First-principles data

We ran r²SCAN+rVV10 on monoclinic BiCr2I3 in #12 and found that its ρ_calc is 6.10 g/cc, its cohesive energy per atom is 2.73 eV per atom and its density of states at the Fermi level is 0.566 per eV per atom.

We ran r²SCAN on Sc2Fe3Si3 in P4/nmm and found that its magnetic moment per atom is 0.0 μB/atom.

We ran r²SCAN+U on monoclinic VAs2O6 in #4 and found that its magnetic moment per atom is 0.0 μB/atom.

When trigonal Ge3SiTe5 in #147 is calculated with r²SCAN, the atomic volume is 30 Å³ per atom.

We ran r²SCAN on cubic Nb6BeSn in #200 and found that its formation energy is 0.0 eV per atom.

We ran r²SCAN+DMFT at 600 K with J = 0.3 eV and a fixed double counting, paramagnetic on Ta2VFe2CoSb3 in P3m1 (j: 0.3, double counting: fixed, bands: r2scan, kelvin: 600) and found that its energy gap from paramagnetic DMFT is 0.0 eV, its mass renormalisation factor within DMFT is 1.49, its DMFT Sommerfeld coefficient per mole of formula units is 45.6 mJ/(mol K²), its largest screened local moment along one axis from paramagnetic DMFT is 0.67 Bohr magnetons and its largest equal-time local moment ⟨m_z²⟩^(1/2) from dynamical mean-field theory (DMFT) is 1.77 Bohr magnetons.

When hexagonal Fe6Ge2Si in #189 is calculated with r²SCAN, the formation energy is -0.1 eV per atom.

When Sc2Ti2O7 in C2/m is calculated with derived from DFT (r²SCAN), the band gap of the r2SCAN starting point for G0W0 is 4.26 eV.

When tetragonal barium tellurite (BaTeO3) in #76 is calculated with the learned potential PET-MAD, at its own relaxed structure and not DFT's, the mean atomic volume of the MLFF-optimized structure is 18.73 Å³ per atom, the formation energy ΔE_f with structures relaxed and evaluated by a machine-learned interatomic potential is -2.038 eV per atom and the ML-potential decomposition energy (negative if stable, all structures relaxed with the same potential) is 50 meV/atom. Experimentally, BaTeO3 (P21/m) has a volume of 18.76 Å³/atom (diffraction).

We ran r²SCAN on monoclinic La2SiO4 in #6 and found that its atomic volume is 16 Å³ per atom.

When tetragonal KInSe2 in #140 is calculated with r²SCAN+rVV10, the formation energy is -1.1 eV per atom.

When rhombohedral V3Cr3Ge2 in #160 is calculated with r²SCAN, the largest atom-resolved magnetic moment is 2.45 Bohr magnetons, the μ_0M is 0.73 T and the Fermi-level spin polarization magnitude is 48 %.

When monoclinic Fe3GaO4F4 in #6 is calculated with r²SCAN+U, the atomic volume is 11 Å³ per atom.

We ran r²SCAN on a (101)-oriented surface of orthorhombic Li2BaGe in #59 and found that its ionization potential is 2.7 eV.

When trigonal MgTiTe in #143 is calculated with r²SCAN+rVV10, the largest atom-resolved magnetic moment is 1.13 Bohr magnetons, the μ_0M is 0.01 T, the Fermi-level spin polarization magnitude is 35 % and the energy advantage of parallel spin alignment over the best alternative arrangement is -64 meV per magnetic atom.

We ran r²SCAN+U on monoclinic AgFe4F14 in #15 and found that its ρ_calc is 3.96 g/cc and its ΔE vs. competing phases is 13 meV/atom.

When rhombohedral ordered Cs0.5Rb0.5Au in #166 is calculated with HSE06, the theoretical lowest direct bandgap is 2.56 eV and the theoretical energy gap including spin-orbit interaction is 2.50 eV.

When hexagonal bismuth trioxide (Bi2O3) in #172 is calculated with r²SCAN, the r2SCAN high-frequency relative permittivity is 3.22.

We ran G₀W₀@HSE06 on rhombohedral Zn7FeScO10 in #160 (start: HSE06) and found that its G0W0 quasiparticle band gap with an HSE06 starting point is 3.79 eV, its smallest same-spin direct gap from G0W0 on top of HSE06 is 3.84 eV, its energy separation between spin-up and spin-down conduction band minima from one-shot GW on HSE06 is 0.00 eV and its energy separation between spin-up and spin-down valence band maxima from one-shot GW on HSE06 is 0.00 eV.

We ran r²SCAN on orthorhombic HfMoRu in #51 and found that its magnetic moment per atom is 0.0 μB/atom.

When hexagonal Ba2FeCrO5 in #187 is calculated with r²SCAN+U, the formation energy is -2.5 eV per atom.

When monoclinic LaGeO2(PO4) in #7 is calculated with r²SCAN+rVV10, the theoretical VBM–CBM gap is 3.1 eV.

When orthorhombic HgCd2BeTe4 in #31 is calculated with r²SCAN+rVV10, the theoretical lowest direct bandgap is 1.19 eV.

We ran r²SCAN+rVV10 on trigonal ZnGa2As2 in #156 and found that its ρ_calc is 5.37 g/cc, its ΔE vs. competing phases is 155 meV/atom, its cohesive energy per atom is 2.97 eV per atom and its density of states at the Fermi level is 0.11 per eV per atom.